Calculations on Fe$_{2}$As (iron arsenide) (space group #129) with LAK yield a spin magnetic moment μ$_{S}$ on the iron atom of 3.12 μB. In experiments on it, the ordered moment is 1.28 μB (Cu2Sb type, for Fe, M(I) site).
With HSE06+D3, we obtain for perovskite FeDyO$_{3}$ (remark: 4f moments left out) a spin magnetic moment μ$_{S}$ on the iron atom of 3.96 μB.
Calculations on L12 PtFe$_{3}$ (space group #221) with r2SCANh yield a spin magnetic moment μ$_{S}$ on the iron atom of 3.27 μB and a spin magnetic moment μ$_{S}$ on the platinum atom of 0.34 μB. When it is measured, the ordered moment is 2.7 μB (for Fe) and the ordered moment is 0.5 μB (ordered fcc, for Pt).
With r2SCAN+D3, we obtain for rutile FeF$_{2}$ (remark: D3 may have made this false) a spin magnetic moment μ$_{S}$ on the iron atom of 3.39 μB. In the lab, it shows an ordered moment of 4 μB (for Fe, 23 K).
With DFT (r2SCAN), we obtain for orthorhombic perovskite FeSmO$_{3}$ (remark: 4f moments left out) a spin magnetic moment μ$_{S}$ on the iron atom of 3.80 μB. In experiments on it, the ordered moment is 3.692 μB (single crystal, for Fe, single-crystal neutron diffraction at 300 K).
With PBE0, we obtain for FeOCl (space group #59) a spin magnetic moment μ$_{S}$ on the iron atom of 3.94 μB.
With rev-vdW-DF2, we obtain for marcasite-type FeSe$_{2}$ a spin magnetic moment μ$_{S}$ on the iron atom of 0.00 μB.
With optB88-vdW, we obtain for wolframite-type WFeO$_{4}$ a spin magnetic moment μ$_{S}$ on the iron atom of 3.28 μB. Measurements on it find an ordered moment of 4.75 μB (for Fe, 30 K, neutron powder diffraction).
With DFT-PBEsol, we obtain for FeSi$_{2}$ (iron silicide) (space group #64) a spin magnetic moment μ$_{S}$ on the iron atom of 0.00 μB.
Calculations on 3R-FeCuO$_{2}$ with r2SCAN+U yield a spin magnetic moment μ$_{S}$ on the iron atom of 3.99 μB. In the lab, it shows an ordered moment of 4.4 μB (delafosite, for Fe).
With optB86b-vdW, we obtain for FeGe$_{2}$ (iron germanide) (space group #140) a spin magnetic moment μ$_{S}$ on the iron atom of 1.47 μB. In experiments on it, the ordered moment is 1.2 μB (tetragonal Al2Cu type, for Fe).
Calculations on o-FeLuO$_{3}$ with hybrid DFT (HSE06) yield a spin magnetic moment μ$_{S}$ on the iron atom of 3.98 μB. In experiments on FeLuO3 (P63cm), the ordered moment is 2.84 μB (for Fe, 6 K, neutron diffraction).
With DFT-PBEsol, we obtain for spinel Cr$_{2}$FeS$_{4}$ a spin magnetic moment μ$_{S}$ on the iron atom of 2.67 μB and a spin magnetic moment μ$_{S}$ on the chromium atom of 2.39 μB. Experimentally, it has an ordered moment of 4.2 μB (powder, for Fe, neutron diffraction) and an ordered moment of 2.64 μB (for Cr, at 4 K, by neutron diffraction, on a powder).
Calculations on calcite-type FeBO3 (space group R-3c) with LAK yield a spin magnetic moment μ$_{S}$ on the iron atom of 4.03 μB. In experiments on it, the ordered moment is 4.7 μB (for Fe, 77 K).
With HSE06+D3, we obtain for beta-FeSO$_{4}$ (remark: D3 may have made this false) a spin magnetic moment μ$_{S}$ on the iron atom of 3.44 μB. When FeSO4 (orthorhombic, Cmcm) is measured, the ordered moment is 4.1 μB (for Fe, 4.2 K).
With rev-vdW-DF2, we obtain for LaFe$_{4}$Sb$_{12}$ (lanthanum iron antimonide) (space group #204) a spin magnetic moment μ$_{S}$ on the iron atom of 0.29 μB.
Calculations on PbFeO$_{4}$B (space group #62) with optB88-vdW yield a spin magnetic moment μ$_{S}$ on the iron atom of 3.41 μB.
Calculations on hematite (Fe$_{2}$O$_{3}$) with DFT-PBEsol yield a spin magnetic moment μ$_{S}$ on the iron atom of 3.13 μB. When Fe2O3 (R-3c) is measured, the ordered moment is 5 μB (α, corundum, for Fe, approximate, neutron diffraction).
With DFT (LDA), we obtain for θ-Fe$_{3}$C a spin magnetic moment μ$_{S}$ on the iron atom of 0.56 μB.
Calculations on brunogeierite (Fe$_{2}$GeO$_{4}$) with DFT (r2SCAN) yield a spin magnetic moment μ$_{S}$ on the iron atom of 3.48 μB. Measurements on it find an ordered moment of 4.05 μB (for Fe, 1.8 K, neutron powder diffraction).
Calculations on chalcopyrite AgFeSe2 (space group I-42d) with LAK yield a spin magnetic moment μ$_{S}$ on the iron atom of 3.63 μB.
Calculations on Fe$_{5}$Y$_{3}$O$_{12}$ garnet with revPBE yield a spin magnetic moment μ$_{S}$ on the iron atom of 3.61 μB. When it is measured, the ordered moment is 3.75 μB (garnet, for Fe, octahedral (a) site, polarized neutron diffraction).
Calculations on gillespite I (FeBaSi$_{4}$O$_{10}$) with DFT-PBE yield a spin magnetic moment μ$_{S}$ on the iron atom of 3.33 μB.
Calculations on Fe2B2O5 (space group P-1) with rev-vdW-DF2 yield a spin magnetic moment μ$_{S}$ on the iron atom of 3.36 μB.
Calculations on C14 Laves phase Fe$_{2}$Ta with DFT (r2SCAN) yield a spin magnetic moment μ$_{S}$ on the iron atom of 2.54 μB.
With r2SCAN+D4, we obtain for Fe$_{2}$Se$_{3}$O$_{9}$ (space group #176) a spin magnetic moment μ$_{S}$ on the iron atom of 3.83 μB.
With PBE+U, we obtain for brownmillerite Fe$_{2}$Ca$_{2}$O$_{5}$ a spin magnetic moment μ$_{S}$ on the iron atom of 3.79 μB. Measurements on it find an ordered moment of 4.5 μB (for Fe, 4.2 K).
With rVV10, we obtain for gupeiite (Fe$_{3}$Si) a spin magnetic moment μ$_{S}$ on the iron atom of 2.46 μB. Measurements on it find an ordered moment of 1.35 μB (DO3 ordered, for Fe, polarized neutron diffraction).
With rVV10, we obtain for siderite (FeCO$_{3}$) (space group #167) a spin magnetic moment μ$_{S}$ on the iron atom of 3.35 μB. Measurements on it find an ordered moment of 5 μB (calcite type, for Fe, neutron diffraction).
With MS2, we obtain for berthierite (FeSb$_{2}$S$_{4}$) a spin magnetic moment μ$_{S}$ on the iron atom of 0.00 μB.
Calculations on filled skutterudite Fe$_{4}$PrP$_{12}$ with DFT (r2SCAN) (remark: 4f moments left out) yield a spin magnetic moment μ$_{S}$ on the iron atom of 0.00 μB.
With DFT (r2SCAN), we obtain for schreibersite (Fe$_{3}$P) a spin magnetic moment μ$_{S}$ on the iron atom of 2.66 μB. In experiments on it, the ordered moment is 1.84 μB (Fe3P type, for Fe, Fe(II) site, neutron diffraction).